Computed values

Pt$_3$La [#221] | DFT-PBEsol | average volume per atom 18 Å^3/atom [expt.: volume = 16.91 Å³/atom (diffraction)]